Relaxed structures from a DFT study of interstitial Cr in YOF (R-3m)

They can include metastable forms and reference structures, such as a clean host or a free molecule. Learned potentials proposed many of the starting structures, and made any amorphous part.

A periodic cell (CrF22O22Y22, charge +5, atomic moments summing to 0.9 μB), relaxed in r2SCAN with forces of up to 0.22 eV/Å left:
67
Lattice="7.5924 -6.5752 0 -7.5924 -2.1917 6.2998 -1.8981 -7.6711 -6.2998" pbc="T T T"
F -0.086 -8.749 -5.681
F 1.979 -11.962 -5.537
Y 1.789 -9.762 -4.808
Y 3.785 -13.108 -4.495
Y -1.884 -9.858 -4.522
O 3.957 -10.479 -4.234
O -1.899 -7.63 -3.958
O 1.851 -7.644 -4.035
O 0.09 -10.858 -3.948
Cr 4.213 -9.052 -3.119
O 2.559 -9.647 -2.458
O 3.923 -7.336 -2.45
O -0.014 -13.132 -2.323
O -5.714 -9.836 -2.253
O -1.908 -9.839 -2.283
O -3.803 -6.428 -2.305
O 5.424 -9.755 -2.22
O 0.012 -6.566 -2.238
Y -0.064 -10.973 -1.791
Y -3.815 -10.918 -1.823
Y -5.743 -7.665 -1.749
Y -1.891 -7.662 -1.748
Y 1.83 -7.633 -1.679
Y 0.112 -4.452 -1.653
Y 5.858 -7.551 -1.333
Y 3.76 -11.16 -1.242
F -1.879 -12.056 -0.873
F 0.163 -8.883 -0.812
F -3.803 -8.555 -0.767
F 2.118 -5.534 -0.812
F 1.792 -11.917 -0.682
F -7.652 -8.753 -0.731
F -0.089 -2.283 -0.683
F -1.847 -5.424 -0.617
F 3.976 -8.928 -0.374
F -4.107 -10.758 0.382
F -1.991 -14.346 0.578
F 0.005 -10.901 0.684
F -1.839 -7.815 0.714
F 1.906 -7.652 0.666
F -5.763 -7.58 0.654
F 0.164 -4.41 0.681
F 5.785 -7.542 0.843
F -3.819 -4.602 0.922
Y -1.617 -12.263 1.256
Y -3.908 -8.716 1.501
Y -7.624 -8.8 1.745
Y 0.098 -8.737 1.661
Y 1.963 -5.448 1.744
Y 3.802 -8.744 1.819
Y -1.84 -5.526 1.791
Y -5.709 -5.506 1.855
O -2.288 -10.32 2.081
O -1.873 -3.306 2.221
O 1.9 -9.853 2.291
O 0.061 -6.597 2.255
O 3.828 -6.546 2.305
O -3.811 -6.734 2.42
O -7.645 -6.599 2.37
O -0.108 -8.821 3.918
O -5.724 -5.47 4.04
O -1.876 -5.464 4.002
Y 0.012 -6.606 4.46
Y -5.714 -3.25 4.532
Y -3.767 -6.438 4.596
F -3.894 -4.408 5.514
F -2.074 -7.678 5.568

A periodic cell (CrF22O22Y22, charge -2, atomic moments summing to 1.8 μB), relaxed in r2SCAN with forces of up to 0.13 eV/Å left:
67
Lattice="7.5924 -6.5752 0 -7.5924 -2.1917 6.2998 -1.8981 -7.6711 -6.2998" pbc="T T T"
F -0.005 -8.76 -5.7
Y 3.774 -13.141 -4.564
Y 1.791 -9.869 -4.591
Y -1.803 -9.808 -4.494
Y 0.055 -6.731 -4.464
O -0.022 -11.099 -4.067
O -1.965 -7.6 -4.058
O 3.809 -11.007 -4.048
Cr 3.853 -8.811 -3.193
O 0.022 -13.169 -2.312
O -5.714 -9.869 -2.286
O 2.152 -9.858 -2.285
O 5.561 -9.811 -2.322
O -3.795 -6.661 -2.284
O -1.98 -9.94 -2.243
O -0.006 -6.437 -2.235
Y 0.055 -10.819 -1.847
Y -1.777 -7.748 -1.817
Y 3.833 -11.107 -1.679
Y -3.825 -10.97 -1.73
Y -5.709 -7.684 -1.737
Y 1.809 -7.674 -1.722
Y -0.05 -4.312 -1.747
Y 5.673 -7.607 -1.629
F -5.751 -12.056 -0.702
F -1.82 -12.081 -0.734
F 1.871 -12.052 -0.683
F -7.572 -8.78 -0.692
F -3.801 -8.771 -0.67
F -1.889 -5.483 -0.656
F 1.855 -5.438 -0.668
F -0.019 -2.177 -0.678
F 0.006 -8.799 -0.605
F 3.799 -8.682 -0.547
F -1.84 -14.277 0.648
F -3.764 -11.056 0.552
F -0.006 -10.943 0.696
F -5.701 -7.661 0.689
F -1.862 -7.659 0.669
F 1.83 -7.682 0.704
F 5.726 -7.659 0.719
F -3.811 -4.378 0.679
F -0.035 -4.371 0.687
F 3.776 -4.411 0.65
Y -1.852 -12.144 1.608
Y 3.801 -8.773 1.734
Y -3.756 -8.631 1.675
Y -5.73 -5.473 1.734
Y 1.882 -5.539 1.717
Y -1.873 -5.434 1.744
Y -0.059 -8.798 1.771
O -5.429 -9.885 2.273
O -2.03 -9.918 2.321
O 1.875 -9.853 2.284
O -7.573 -6.594 2.302
O -0.029 -6.587 2.302
O 3.784 -6.605 2.278
O -3.801 -6.48 2.284
O -1.911 -3.277 2.282
O -0.006 -8.751 4.005
O -5.721 -5.454 4
O -1.887 -5.475 4.02
O -3.795 -8.651 4.054
Y -5.714 -3.271 4.545
Y -3.82 -6.544 4.575
Y 0.03 -6.546 4.574
F -1.873 -7.626 5.642

A periodic cell (CrF22O22Y22, charge -2, atomic moments summing to 3 μB), relaxed in r2SCAN with forces of up to 0.15 eV/Å left:
67
Lattice="7.5924 -6.5752 0 -7.5924 -2.1917 6.2998 -1.8981 -7.6711 -6.2998" pbc="T T T"
F -0.011 -8.77 -5.68
Y 3.796 -13.125 -4.567
Y 1.817 -9.906 -4.645
Y -1.849 -9.829 -4.52
O -0.029 -11.06 -4.054
O 3.804 -10.983 -4.038
O -1.931 -7.625 -4.032
Cr 3.8 -8.872 -3.213
O 0.026 -13.15 -2.308
O -5.704 -9.86 -2.283
O -1.952 -9.903 -2.261
O 2.096 -9.855 -2.303
O 5.507 -9.853 -2.298
O -3.787 -6.663 -2.287
O 0.016 -6.487 -2.265
Y 0.054 -10.861 -1.824
Y -1.8 -7.714 -1.781
Y -0.045 -4.277 -1.79
Y 3.8 -11.112 -1.652
Y -3.818 -10.952 -1.725
Y -5.711 -7.691 -1.738
Y 1.872 -7.639 -1.681
Y 5.705 -7.645 -1.684
F -1.816 -12.054 -0.723
F 1.871 -12.07 -0.67
F -5.753 -12.048 -0.715
F -7.573 -8.776 -0.688
F -3.789 -8.766 -0.667
F -1.881 -5.513 -0.672
F 1.857 -5.446 -0.652
F 0.013 -8.785 -0.641
F -0.021 -2.184 -0.64
F 3.798 -8.677 -0.547
F -3.789 -11.068 0.548
F 0.009 -10.938 0.621
F -1.853 -14.271 0.658
F -5.698 -7.674 0.681
F -1.865 -7.681 0.693
F 1.837 -7.669 0.712
F 5.739 -7.642 0.711
F -3.791 -4.378 0.677
F -0.038 -4.372 0.677
F 3.78 -4.405 0.657
Y -1.795 -12.107 1.651
Y 3.82 -8.749 1.736
Y -3.793 -8.621 1.689
Y 1.869 -5.531 1.717
Y -1.875 -5.447 1.741
Y -7.532 -8.894 1.795
Y -0.057 -8.873 1.809
Y -5.774 -5.429 1.782
O -5.475 -9.914 2.294
O -2.115 -9.912 2.296
O 1.954 -9.808 2.257
O -7.563 -6.687 2.264
O -0.025 -6.581 2.305
O 3.792 -6.576 2.281
O -3.797 -6.476 2.283
O -1.893 -3.271 2.284
O -0.017 -8.677 4.04
O -5.668 -5.505 4.034
O -1.882 -5.453 4.019
O -3.801 -8.641 4.055
Y -5.769 -3.307 4.508
Y -3.79 -6.545 4.576
Y 0.024 -6.53 4.576
F -1.879 -7.627 5.646

A periodic cell (CrF22O22Y22, charge -1, atomic moments summing to 2.4 μB), relaxed in r2SCAN with forces of up to 0.19 eV/Å left:
67
Lattice="7.5924 -6.5752 0 -7.5924 -2.1917 6.2998 -1.8981 -7.6711 -6.2998" pbc="T T T"
F -0.003 -8.76 -5.669
Y 3.791 -13.146 -4.565
Y 1.825 -9.898 -4.63
Y -1.848 -9.831 -4.525
O -0.018 -11.051 -4.043
O 3.805 -11.001 -4.047
O -1.929 -7.629 -4.034
Cr 3.833 -8.837 -3.198
O 0.021 -13.154 -2.308
O -5.705 -9.868 -2.286
O -1.945 -9.911 -2.268
O 2.112 -9.847 -2.305
O 5.56 -9.821 -2.321
O -3.789 -6.655 -2.286
O 0.005 -6.486 -2.263
Y 0.053 -10.867 -1.817
Y -1.815 -7.724 -1.789
Y 3.819 -11.095 -1.667
Y -3.807 -10.959 -1.734
Y -5.708 -7.688 -1.741
Y 1.859 -7.646 -1.69
Y -0.048 -4.333 -1.749
Y 5.667 -7.611 -1.639
F -5.748 -12.054 -0.712
F -1.817 -12.072 -0.736
F 1.869 -12.056 -0.68
F -7.577 -8.778 -0.696
F -3.791 -8.765 -0.675
F -1.884 -5.498 -0.668
F 1.85 -5.436 -0.666
F -0.022 -2.184 -0.682
F 0.012 -8.794 -0.643
F 3.792 -8.685 -0.546
F -3.774 -11.052 0.551
F -1.836 -14.285 0.659
F -0.004 -10.94 0.697
F -5.705 -7.67 0.69
F -1.865 -7.668 0.679
F 1.831 -7.671 0.714
F 5.729 -7.655 0.72
F -3.807 -4.379 0.684
F -0.031 -4.368 0.69
F 3.776 -4.41 0.656
Y -1.851 -12.138 1.612
Y 3.793 -8.766 1.74
Y -3.774 -8.643 1.681
Y -5.719 -5.468 1.739
Y 1.881 -5.519 1.724
Y -1.876 -5.44 1.745
Y -7.534 -8.876 1.804
Y -0.053 -8.792 1.764
O -5.466 -9.905 2.293
O -2.042 -9.924 2.321
O 1.877 -9.853 2.29
O -7.572 -6.6 2.3
O -0.025 -6.583 2.304
O 3.787 -6.592 2.283
O -3.797 -6.487 2.285
O -1.905 -3.272 2.281
O -0.015 -8.758 3.998
O -5.729 -5.456 4
O -1.886 -5.467 4.017
O -3.802 -8.643 4.057
Y 0.023 -6.555 4.568
Y -3.817 -6.536 4.572
Y -5.715 -3.272 4.551
F -1.872 -7.626 5.64

A periodic cell (CrF22O22Y22, charge -1, atomic moments summing to 4.1 μB), relaxed in r2SCAN with forces of up to 0.18 eV/Å left:
67
Lattice="7.5924 -6.5752 0 -7.5924 -2.1917 6.2998 -1.8981 -7.6711 -6.2998" pbc="T T T"
F -0.011 -8.775 -5.631
Y 1.852 -9.912 -4.704
Y 3.808 -13.175 -4.564
Y -1.909 -9.875 -4.572
O -0.019 -10.97 -3.991
O 3.83 -11.038 -4.043
O -1.878 -7.68 -4.009
Cr 3.629 -8.682 -3.261
O 0.022 -13.15 -2.286
O -5.681 -9.857 -2.278
O -1.882 -9.865 -2.293
O 2.021 -9.786 -2.345
O -3.795 -6.604 -2.281
O -0.026 -6.574 -2.285
O 5.779 -9.939 -2.246
O 3.681 -6.557 -2.24
Y 0.04 -10.942 -1.758
Y -1.897 -7.68 -1.757
Y 3.862 -10.996 -1.692
Y -3.778 -10.937 -1.729
Y -5.705 -7.678 -1.74
Y 5.676 -7.631 -1.698
Y 0.028 -4.379 -1.721
Y 1.807 -7.598 -1.605
F -5.729 -12.082 -0.741
F -1.819 -12.07 -0.699
F 1.884 -11.992 -0.702
F -7.563 -8.774 -0.687
F -0.002 -8.801 -0.688
F -3.781 -8.747 -0.677
F 0.017 -2.2 -0.659
F 3.809 -8.734 -0.565
F -1.893 -5.525 -0.642
F 1.866 -5.454 -0.635
F -1.858 -14.299 0.65
F -3.815 -11.036 0.558
F -1.865 -7.685 0.629
F -5.673 -7.605 0.633
F -0.031 -10.925 0.728
F 1.853 -7.67 0.713
F 5.724 -7.67 0.706
F -3.795 -4.366 0.675
F -0.01 -4.381 0.7
F 3.792 -4.415 0.656
Y -1.845 -12.173 1.687
Y -7.547 -8.796 1.725
Y 3.789 -8.778 1.747
Y -3.755 -8.562 1.689
Y 1.913 -5.483 1.749
Y -5.722 -5.419 1.733
Y -0.133 -8.757 1.825
Y -1.865 -5.507 1.777
O -5.655 -9.823 2.241
O -2.099 -10.031 2.301
O 1.878 -9.833 2.298
O -7.549 -6.615 2.275
O 3.8 -6.587 2.288
O 0.065 -6.549 2.277
O -3.845 -6.44 2.254
O -1.898 -3.284 2.285
O 0.047 -8.817 4.046
O -5.698 -5.48 3.998
O -1.865 -5.404 4.047
Y -3.735 -6.591 4.516
Y -0.034 -6.608 4.532
Y -5.68 -3.3 4.561
F -1.893 -7.662 5.658

A periodic cell (CrF22O22Y22, charge +5, atomic moments summing to 0.9 μB), relaxed in r2SCAN with forces of up to 0.21 eV/Å left:
67
Lattice="7.5924 -6.5752 0 -7.5924 -2.1917 6.2998 -1.8981 -7.6711 -6.2998" pbc="T T T"
F -0.01 -8.687 -5.653
F 1.997 -12.015 -5.569
Y 1.74 -9.857 -4.924
Y 3.781 -13.182 -4.555
Y -1.882 -9.886 -4.517
O 3.765 -10.31 -4.13
O 2.204 -7.835 -3.969
O -1.866 -7.653 -3.998
O 0.097 -10.878 -3.931
Cr 3.788 -8.757 -3.16
O -3.779 -6.402 -2.382
O -0.04 -13.122 -2.299
O -1.9 -9.858 -2.282
O 5.406 -9.703 -2.339
O 0.04 -6.557 -2.332
O -5.717 -9.836 -2.226
O 2.431 -9.583 -2.203
O 3.826 -7.21 -2.173
Y -3.804 -10.965 -1.843
Y -5.754 -7.632 -1.781
Y -1.887 -7.65 -1.803
Y -0.064 -10.987 -1.718
Y 0.048 -4.385 -1.715
Y 1.735 -7.574 -1.5
Y 5.85 -7.688 -1.383
Y 3.861 -11.075 -1.348
F -3.798 -8.516 -0.865
F -1.884 -12.065 -0.726
F 1.836 -11.951 -0.683
F 0.058 -8.838 -0.745
F -7.702 -8.745 -0.713
F -1.799 -5.474 -0.654
F 2.012 -5.469 -0.72
F 0.018 -2.272 -0.647
F 4.044 -8.948 -0.319
F -4.053 -10.765 0.311
F -5.79 -7.679 0.648
F -2.011 -14.254 0.724
F -0.056 -10.892 0.749
F -1.831 -7.774 0.675
F 1.883 -7.66 0.733
F 0.11 -4.407 0.712
F 5.807 -7.587 0.83
F -3.791 -4.625 0.853
Y -3.853 -8.641 1.332
Y -1.729 -12.153 1.513
Y -7.637 -8.764 1.711
Y 0.064 -8.741 1.72
Y 3.807 -8.766 1.841
Y -5.7 -5.497 1.795
Y -1.836 -5.517 1.775
Y 1.918 -5.451 1.775
O -2.436 -10.136 2.198
O -1.873 -3.316 2.224
O 1.903 -9.867 2.28
O -7.622 -6.598 2.329
O 0.04 -6.605 2.299
O 3.802 -6.559 2.297
O -3.808 -6.743 2.37
O -0.096 -8.851 3.93
O -5.721 -5.499 3.992
O -1.902 -5.499 3.999
Y -3.778 -6.552 4.546
Y -0.02 -6.605 4.525
Y -5.709 -3.266 4.514
F -3.906 -4.475 5.465
F -1.991 -7.714 5.567

A periodic cell (CrF22O22Y22, charge +5, atomic moments summing to 0.9 μB), relaxed in r2SCAN with forces of up to 0.29 eV/Å left:
67
Lattice="7.5924 -6.5752 0 -7.5924 -2.1917 6.2998 -1.8981 -7.6711 -6.2998" pbc="T T T"
F -0.089 -8.683 -5.749
Y 1.853 -9.551 -5.093
Y 3.788 -13.297 -4.675
Y -1.988 -9.823 -4.644
O 3.123 -11.171 -3.978
O 0.335 -10.892 -4.049
O -1.953 -7.685 -4.046
O 1.882 -7.733 -4.032
Cr 1.67 -11.587 -3.15
O 0.587 -12.658 -2.353
O 5.558 -9.95 -2.38
O -0.041 -6.564 -2.375
O -5.713 -9.798 -2.297
O -1.894 -9.829 -2.35
O -3.856 -6.456 -2.31
O 1.794 -10.185 -2.108
Y -3.816 -10.935 -1.838
Y 5.604 -7.705 -1.773
Y -1.91 -7.596 -1.777
Y 1.869 -7.63 -1.805
Y -0.023 -4.362 -1.785
Y -5.587 -7.741 -1.583
Y 3.936 -10.99 -1.368
Y -0.28 -10.73 -1.355
F -0.087 -15.049 -0.77
F 1.771 -5.559 -0.807
F -1.782 -12.178 -0.738
F -3.725 -8.775 -0.685
F 3.685 -8.793 -0.747
F -0.013 -8.661 -0.684
F -0.122 -2.215 -0.727
F -1.825 -5.471 -0.609
F 2.076 -12.135 -0.434
F 3.63 -4.368 0.446
F -3.708 -11.112 0.601
F 1.882 -7.679 0.641
F -5.7 -7.803 0.725
F 5.607 -7.704 0.668
F -1.838 -7.625 0.739
F 0.097 -4.308 0.748
F -2.114 -14.147 0.826
F -0.049 -10.893 0.795
F -3.712 -4.3 0.827
Y 1.837 -5.6 1.426
Y -1.842 -12.015 1.743
Y -7.645 -8.703 1.713
Y -3.762 -8.708 1.731
Y -0.029 -8.702 1.806
Y 3.74 -8.726 1.767
Y -5.673 -5.466 1.791
Y -1.859 -5.465 1.793
O -3.781 -6.557 2.249
O -1.924 -9.867 2.283
O 1.863 -9.819 2.279
O -7.6 -6.539 2.255
O 3.725 -6.422 2.29
O -1.893 -3.236 2.279
O 0.126 -6.493 2.434
O -3.853 -8.766 3.977
O -0.097 -8.765 4.027
O -5.741 -5.462 4.034
O -1.926 -5.468 4.021
Y -3.84 -6.576 4.488
Y -5.79 -3.261 4.476
Y -0.174 -6.647 4.648
F -3.832 -4.286 5.377
F -1.951 -7.705 5.605

A periodic cell (CrF22O22Y22, charge +2, atomic moments summing to 3.5 μB), relaxed in r2SCAN with forces of up to 0.18 eV/Å left:
67
Lattice="7.5924 -6.5752 0 -7.5924 -2.1917 6.2998 -1.8981 -7.6711 -6.2998" pbc="T T T"
F -0.033 -8.646 -5.639
Y 3.809 -13.13 -4.532
Y 2.036 -9.784 -4.458
Y -1.989 -9.737 -4.511
O 0.044 -10.919 -4.292
O 3.829 -10.941 -3.974
O 1.923 -7.65 -3.966
O -1.903 -7.622 -3.965
O 0.033 -13.083 -2.295
O -5.661 -9.896 -2.255
O -1.846 -9.866 -2.299
O 1.88 -9.881 -2.251
O 5.687 -9.862 -2.298
O 0.003 -6.58 -2.307
O -3.78 -6.55 -2.251
Y -0.116 -4.448 -1.82
Y 3.806 -10.953 -1.693
Y -3.749 -10.941 -1.727
Y 0.015 -10.946 -1.678
Y -5.649 -7.662 -1.693
Y -1.886 -7.656 -1.699
Y 1.908 -7.666 -1.703
Y 5.709 -7.672 -1.74
F -1.889 -12.036 -0.678
F -3.753 -8.771 -0.69
F 3.806 -8.762 -0.672
F -7.584 -8.693 -0.73
F 0.002 -8.723 -0.666
F -0.033 -2.08 -0.654
F 1.913 -12.059 -0.62
F 1.956 -5.579 -0.633
F -1.865 -5.465 -0.642
F -5.847 -12.156 -0.496
Cr 1.902 -3.281 0.011
F 0.162 -4.273 0.525
F -1.879 -14.233 0.698
F -3.806 -10.959 0.665
F 0.012 -10.934 0.651
F -5.667 -7.696 0.697
F -1.91 -7.647 0.721
F 5.669 -7.639 0.727
F 3.861 -4.484 0.685
F -3.775 -4.382 0.706
F 1.92 -7.724 0.755
Y -1.883 -12.043 1.72
Y -7.575 -8.755 1.728
Y -3.782 -8.762 1.73
Y -0.016 -8.757 1.724
Y 3.816 -8.793 1.747
Y -5.68 -5.474 1.712
Y 1.959 -5.616 1.807
Y -1.91 -5.476 1.755
O -1.889 -9.87 2.279
O 1.896 -9.911 2.322
O -3.817 -6.551 2.328
O -7.55 -6.541 2.276
O 0 -6.525 2.284
O -1.862 -3.292 2.292
O 3.829 -6.622 2.361
O -3.764 -8.794 3.996
O -0.004 -8.706 3.97
O -1.905 -5.453 4.038
O -5.719 -5.501 4.308
Y -3.677 -6.677 4.542
Y -5.721 -3.132 4.518
Y 0.009 -6.533 4.58
F -1.844 -7.682 5.599

A periodic cell (CrF22O22Y22, charge +2, atomic moments summing to 3.5 μB), relaxed in r2SCAN with forces of up to 0.19 eV/Å left:
67
Lattice="7.5924 -6.5752 0 -7.5924 -2.1917 6.2998 -1.8981 -7.6711 -6.2998" pbc="T T T"
F -0.009 -8.75 -5.617
Y -1.921 -9.837 -4.58
Y 1.883 -9.846 -4.6
Y 3.891 -13.074 -4.524
O -0.028 -10.931 -4.02
O 3.777 -10.936 -4.014
O -1.906 -7.651 -4.014
O 1.91 -7.643 -4.026
O 0.011 -13.167 -2.321
O 1.87 -9.868 -2.323
O 5.671 -9.871 -2.311
O -5.705 -9.789 -2.315
O -1.922 -9.847 -2.312
O -3.872 -6.587 -2.315
O -0.045 -6.566 -2.319
O 3.776 -6.553 -2.056
Y 1.741 -7.732 -1.823
Y 5.808 -7.734 -1.815
Y -0.029 -4.384 -1.762
Y -0.029 -10.956 -1.742
Y 3.762 -10.958 -1.743
Y -3.789 -10.931 -1.739
Y -5.727 -7.655 -1.683
Y -1.936 -7.669 -1.737
F -1.901 -12.053 -0.718
F -5.717 -11.989 -0.734
F 1.862 -12.028 -0.692
F -7.632 -8.754 -0.694
F -3.811 -8.75 -0.655
F -0.051 -8.775 -0.731
F -1.945 -5.483 -0.719
F 0.013 -2.184 -0.722
F 3.763 -8.709 -0.626
F 1.871 -5.473 -0.646
Cr 3.771 -6.558 -0.056
F -5.726 -7.663 0.634
F 1.829 -7.668 0.602
F 5.703 -7.68 0.611
F 3.777 -4.356 0.569
F -1.908 -14.22 0.675
F -3.807 -10.961 0.665
F -0.038 -10.93 0.679
F -1.904 -7.664 0.671
F -3.819 -4.389 0.671
F -0.052 -4.363 0.664
Y -1.919 -12.039 1.702
Y -3.808 -8.756 1.696
Y -7.61 -8.749 1.703
Y -0.021 -8.749 1.702
Y -5.752 -5.474 1.702
Y -1.921 -5.48 1.696
Y 3.782 -8.891 1.784
Y 1.748 -5.399 1.772
O 3.767 -6.56 1.933
O 1.871 -9.863 2.284
O -1.943 -9.834 2.285
O -7.62 -6.567 2.269
O -3.831 -6.592 2.264
O -0.043 -6.561 2.287
O -1.911 -3.295 2.289
O -0.003 -8.746 3.973
O -1.91 -5.453 3.984
O -5.733 -5.449 3.976
Y -3.824 -6.404 4.469
Y -0.024 -6.563 4.554
Y -5.715 -3.253 4.561
F -1.911 -7.675 5.661

A periodic cell (CrF22O22Y22, charge +2, atomic moments summing to 1.8 μB), relaxed in r2SCAN with forces of up to 0.16 eV/Å left:
67
Lattice="7.5924 -6.5752 0 -7.5924 -2.1917 6.2998 -1.8981 -7.6711 -6.2998" pbc="T T T"
F 0 -8.754 -5.618
Y -1.898 -9.838 -4.577
Y 1.884 -9.84 -4.598
Y 3.855 -13.054 -4.538
O -0.041 -10.926 -4.012
O 3.785 -10.918 -4.009
O -1.923 -7.657 -4.037
O 1.914 -7.637 -4.018
O 0 -13.155 -2.302
O 1.862 -9.876 -2.332
O 5.683 -9.868 -2.328
O -5.713 -9.808 -2.318
O -1.917 -9.836 -2.306
O -3.866 -6.583 -2.323
O -0.025 -6.56 -2.302
O 3.807 -6.566 -2.063
Y -3.789 -10.917 -1.752
Y 1.788 -7.74 -1.803
Y -0.052 -4.381 -1.766
Y 3.759 -10.956 -1.744
Y -0.029 -10.945 -1.727
Y -5.727 -7.657 -1.71
Y -1.935 -7.661 -1.744
F -5.714 -11.991 -0.74
F -1.913 -12.045 -0.716
F 1.87 -12.033 -0.693
F -7.629 -8.761 -0.696
F -0.034 -8.763 -0.711
F 3.734 -8.791 -0.662
F -3.814 -8.744 -0.67
F -1.948 -5.466 -0.724
F -0.042 -2.157 -0.676
F 2.045 -5.561 -0.571
Cr 3.781 -6.569 -0.031
F 5.519 -7.576 0.527
F -5.723 -7.666 0.634
F 1.893 -7.723 0.64
F 0 -4.394 0.626
F 3.802 -4.314 0.628
F -1.919 -14.225 0.663
F -3.818 -10.954 0.653
F -0.029 -10.939 0.672
F -1.908 -7.649 0.659
F -3.826 -4.413 0.692
Y -1.92 -12.041 1.682
Y -7.607 -8.751 1.703
Y -3.81 -8.755 1.682
Y -0.022 -8.754 1.701
Y -5.751 -5.493 1.711
Y -1.916 -5.477 1.684
Y 3.746 -8.912 1.785
Y 1.768 -5.397 1.793
O 3.743 -6.562 1.998
O -1.895 -3.265 2.246
O 1.852 -9.893 2.307
O -1.94 -9.835 2.255
O -7.626 -6.575 2.262
O -3.825 -6.597 2.277
O -0.035 -6.565 2.28
O -0.012 -8.744 3.979
O -5.748 -5.479 4.014
O -1.9 -5.424 3.956
Y -1.808 -9.919 4.459
Y -3.797 -6.401 4.475
Y -0.023 -6.558 4.554
Y -5.723 -3.262 4.575
F -1.963 -7.599 5.626

A periodic cell (CrF22O22Y22, atomic moments summing to 1.7 μB), relaxed in r2SCAN with forces of up to 0.11 eV/Å left:
67
Lattice="7.5924 -6.5752 0 -7.5924 -2.1917 6.2998 -1.8981 -7.6711 -6.2998" pbc="T T T"
F 0.007 -8.839 -5.629
Y 3.797 -13.17 -4.594
Y 1.834 -9.924 -4.564
O -0.151 -11.099 -4.006
O 3.772 -10.982 -4.034
O -1.901 -7.694 -4.03
O 1.877 -7.716 -4.028
O -1.953 -10.037 -2.366
O 0.092 -13.246 -2.267
O 1.872 -9.91 -2.334
O 5.682 -9.885 -2.306
O -3.795 -6.615 -2.338
O -0.008 -6.613 -2.318
Y 3.785 -10.995 -1.779
Y -1.903 -7.756 -1.799
Y -5.675 -7.708 -1.76
Y 1.885 -7.705 -1.774
Y 5.673 -7.684 -1.789
Y -0.006 -4.421 -1.784
Y 0.01 -11.03 -1.68
Y -3.898 -10.945 -1.681
F -1.947 -5.552 -0.775
F -0.005 -2.166 -0.778
F -5.731 -12.109 -0.72
F 1.92 -12.09 -0.686
F -7.615 -8.853 -0.668
F -3.768 -8.785 -0.691
F -0.043 -8.808 -0.741
F 3.768 -8.787 -0.73
F 1.932 -5.509 -0.74
F -1.893 -12.089 -0.57
F -0.053 -4.388 0.506
F 1.851 -7.714 0.638
F 5.684 -7.654 0.589
F -3.838 -4.405 0.626
F -1.912 -14.304 0.691
F -3.867 -10.991 0.687
F 0.013 -10.951 0.699
F -5.703 -7.723 0.655
F -1.881 -7.702 0.663
F 3.796 -4.392 0.667
Y 1.976 -5.562 1.646
Y -1.981 -5.513 1.579
Y -0.046 -2.162 1.582
Y -1.918 -12.076 1.724
Y -7.594 -8.796 1.711
Y -3.822 -8.805 1.715
Y 3.796 -8.813 1.695
Y -0.017 -8.743 1.716
Y -5.721 -5.499 1.705
O -1.915 -9.882 2.248
O -7.607 -6.606 2.243
O 3.838 -6.636 2.24
O -1.933 -3.301 2.209
O 1.879 -9.878 2.259
O -3.828 -6.611 2.26
O 0.011 -6.429 2.283
Cr -0.088 -4.369 3.057
O -0.02 -8.769 3.941
O -1.812 -5.404 3.928
O -3.808 -8.786 3.968
O -5.702 -5.51 3.967
O -3.845 -2.21 3.979
Y -3.768 -6.572 4.497
Y -5.721 -3.313 4.511
Y 0.033 -6.607 4.611
F -1.922 -7.647 5.558

A periodic cell (CrF22O22Y22, charge -1, atomic moments summing to 2.7 μB), relaxed in r2SCAN:
67
Lattice="7.5924 -6.5752 0 -7.5924 -2.1917 6.2998 -1.8981 -7.6711 -6.2998" pbc="T T T"
F 0.009 -8.737 -5.635
Y 3.816 -13.109 -4.59
Y -1.889 -9.808 -4.573
Y 1.912 -9.821 -4.582
O 0.017 -10.891 -4.025
O 3.815 -10.922 -4.033
O -1.883 -7.613 -4.032
O 1.889 -7.637 -4.034
O -0.001 -13.135 -2.311
O -1.901 -9.857 -2.319
O 1.913 -9.854 -2.317
O -5.699 -9.826 -2.308
O 5.681 -9.814 -2.324
O -3.82 -6.527 -2.31
O 0.004 -6.538 -2.12
Y -3.796 -10.927 -1.76
Y 0.005 -10.94 -1.77
Y 3.798 -10.921 -1.77
Y -1.971 -7.677 -1.76
Y 1.976 -7.677 -1.755
Y -5.7 -7.639 -1.752
Y 5.71 -7.627 -1.773
Y 0.01 -4.239 -1.772
F -5.679 -12.011 -0.702
F -1.892 -12.009 -0.707
F 1.886 -12.027 -0.702
F 0.003 -8.875 -0.692
F -3.839 -8.764 -0.726
F -7.582 -8.73 -0.68
F 3.856 -8.748 -0.72
F -1.998 -5.373 -0.694
F 2.024 -5.372 -0.694
F 0.007 -2.089 -0.729
Cr 0.002 -6.534 -0.022
F -1.894 -14.208 0.638
F -2.012 -7.699 0.65
F 0.007 -10.988 0.689
F -3.796 -10.928 0.662
F 2.019 -7.701 0.653
F -5.682 -7.637 0.666
F 5.719 -7.625 0.66
F -3.843 -4.33 0.677
F 3.853 -4.315 0.684
F 0.009 -4.207 0.65
Y -1.888 -12.035 1.714
Y 0.005 -8.835 1.728
Y -3.805 -8.737 1.728
Y 3.809 -8.73 1.729
Y -5.696 -5.448 1.732
Y -1.965 -5.399 1.716
Y 1.985 -5.401 1.717
Y -7.583 -8.735 1.773
O 0.008 -6.538 2.077
O -1.924 -9.849 2.26
O 1.924 -9.835 2.281
O -7.585 -6.576 2.262
O -3.819 -6.548 2.275
O 3.836 -6.55 2.27
O -1.899 -3.221 2.276
O -3.761 -8.721 3.985
O 0.007 -8.692 3.995
O -5.653 -5.416 3.997
O -1.875 -5.44 3.994
Y -3.774 -6.53 4.531
Y 0.005 -6.534 4.486
Y -5.69 -3.232 4.544
F -1.895 -7.63 5.593
